Computed values

crystal  symmetry  case  method  remark  volume [Å³/atom]  observed
tetragonal trimanganese tetraoxide  I41/amd, no. 141  +2% (100) biaxial strain  SevenNet-0 (machine-learned potential)  not the ground state  12  unstrained Mn3O4 (I41/amd): volume 11.22 Å³/atom (diffraction)
rhombohedral TiTaC2  R-3m, no. 166  -  PBEsol  -  10  -
CaZn5O6  P3m1  -  MACE-MPA-0 (machine-learned potential)  -  13  -
trigonal NbMoSe3Te  P3m1, no. 156  +1% (0001) biaxial strain  optB88-vdW  -  24  -
orthorhombic perovskite BTO  -  -1.5% axial strain in the [010] direction  rigid-ion Morse (force field)  doubtful  13  unstrained BaTiO3 (Amm2): volume 12.85 Å³/atom (diffraction)
GaAlAsP  I212121  -  r2SCAN  -  22  -
NaNO2  Imm2  +0.8% uniaxial strain along [001]  MACE-MPA-0+D3(BJ) (machine-learned potential)  -  13  unstrained NaNO2 (Imm2): volume 13.92 Å³/atom (diffraction)
CdHgS2  Pmn21  -  Stillinger-Weber (force field)  -  25  -